Computed values

| formula | symmetry | functional | result | observed |
|---|---|---|---|---|
| cesium lithium zinc hydride (CsLiZn2H6) | C2/c | DFT-r2SCAN | electric field gradient Vzz at Cs -3.36 ×10²¹ V/m²; asymmetry parameter η of the Cs EFG tensor 0.70; Cs quadrupolar coupling constant CQ (absolute value) 0.279 MHz; highest nuclear quadrupole resonance frequency of cesium 0.057 MHz; electric field gradient Vzz at Li -0.099 ×10²¹ V/m²; asymmetry parameter η of the Li EFG tensor 0.64 | - |
| Bi2O2(SO3) | P1 | DFT-r2SCAN | average Bader charge of Bi 1.98 e; average Bader charge of S 2.66 e; average Bader charge of O -1.32 e | - |
| RbGeCl3 | P21/m | r2SCAN+rVV10 | conduction-band effective mass 1.80 mₑ | - |
| Ba2Au4Ge3Bi | P-4m2 | DFT-r2SCAN | minimum Au–Ge interatomic distance 2.56 Å; minimum Au–Bi interatomic distance 2.88 Å; minimum Ba–Au interatomic distance 3.52 Å | - |
| ThP7 | P212121 | DFT-r2SCAN | smallest phosphorus–phosphorus separation d_min 2.19 Å; minimum Th–P interatomic distance 2.96 Å | - |
| barium tin vanadium oxide (BaSnV2O8) | P-3 | DFT-r2SCAN | slope of Eg versus pressure -15.8 meV/GPa; theoretical ∂Eg/∂(ln V) 0.40 eV; theoretical aV (lowest direct gap) -1.48 eV; K 25.3 GPa | - |
| BaAu2Bi2 intermetallic | I4/mmm | r2SCAN+rVV10 | 6p orbital population per Bi atom (occupied states) 3.5; barycentre of the filled part of the Bi 6p band referenced to the Fermi energy -2.99 eV | - |
| CaPb4S5 | Immm | DFT-HSE06 | theoretical minimum direct energy gap 1.37 eV; bandgap calculated with spin–orbit coupling (SOC) 0.80 eV; theoretical minimum direct band gap with spin-orbit coupling 0.80 eV | - |
| Ca4ZnAl3 intermetallic | Pmm2 | DFT-r2SCAN | modulus of elasticity in shear 21.4 GPa; Young's modulus E 52.7 GPa; negative ratio of transverse to axial strain 0.23; D_calc 2.35 g cm⁻³; K 26.6 GPa; universal anisotropy index (5G_V/GR + KV/KR − 6) 4.2 | - |
| Bi2CdGeO6 | Pbcn | DFT-r2SCAN | average Bader volume of Bi 20.0 Å³; average Bader volume of Cd 15.3 Å³; average Bader volume of Ge 7.9 Å³; average Bader volume of O 14.4 Å³ | - |
| rubidium bismuth uranium selenide (Rb2Bi2USe6) | C2/m | DFT-HSE06 | theoretical minimum direct energy gap 2.45 eV | - |
| Sc4MgAg intermetallic | P4/mmm | DFT-r2SCAN | ε′(633 nm) -3.6; imaginary part of the dielectric function at 633 nm 19 | - |
| C5H8F4N2O | C2/c | r2SCAN+rVV10 | volume per atom 8.4 Å³/atom | volume = 9.04 Å³/atom (93 K, diffraction) |
| TiCrRhAl intermetallic | F-43m | DFT-r2SCAN | electronic density of states at the Fermi level N(EF) 0.79 per eV per atom | - |
| C2H4LiN5O6 | C2/c | r2SCAN+rVV10 shifted to the HSE06 gap | refractive index at 589 nm nearly normal to the ab plane 1.46; index of refraction along b at a wavelength of 589 nm 1.94; real part of the refractive index at 589 nm with the electric field 5° off the a axis 1.97 | - |
| C16H24Mn2N2O10 | P-1 | r2SCAN+rVV10 | magnetic moment 0.00 μB/atom | - |
| CuC10N3H9Cl2 | C2 | r2SCAN+rVV10 | paramagnetic Curie–Weiss temperature -1.1 K | - |
| Cs2(AsF6)Cl | R-3m | r2SCAN shifted to the HSE06 gap | zero-frequency electronic refractive index 1.47; electronic dielectric constant 2.16; 589 nm refractive index 1.48; optical birefringence (λ → ∞) 0.007; birefringence value (Δn) at λ = 589 nm 0.007; constringence 63 | - |
| Mg2PtZn intermetallic | I-4m2 | DFT-r2SCAN | heat of formation -0.55 eV per atom | - |
| SrCa4InAl5 intermetallic | P-6m2 | DFT-r2SCAN | colour parameter L* 78; CIE a* 0.00; b* -1; chroma C* 1 | - |
| Am2(CN2)Cl2 | C2/m | DFT-r2SCAN | effective mass of electrons in the [101] direction 0.84 mₑ; electron effective mass along b 0.86 mₑ; electron effective mass at 17° from [10−1] 1.1 mₑ | - |
| ZrTi2Ni3PdAs4 | Pm | DFT-r2SCAN | bulk resistivity times mean free path along the axis where the product is largest 217 ×10⁻¹⁶ Ω m² | - |
| lanthanum aluminum germanide (La4AlGe3) | Pmm2 | DFT-r2SCAN | volume per atom 27.6 Å³/atom | - |
| radium beryllium phosphide (RaBe2P2) | I4/mmm | r2SCAN shifted to the HSE06 gap | theoretical E_onset − Eg 0.21 eV; direct optical absorption onset E_onset at 10 μm⁻¹ 2.83 eV; direct absorption coefficient at 589 nm 3.3 per μm; photovoltaic efficiency limit of a 0.5 μm film from direct optical transitions 24.9 % | - |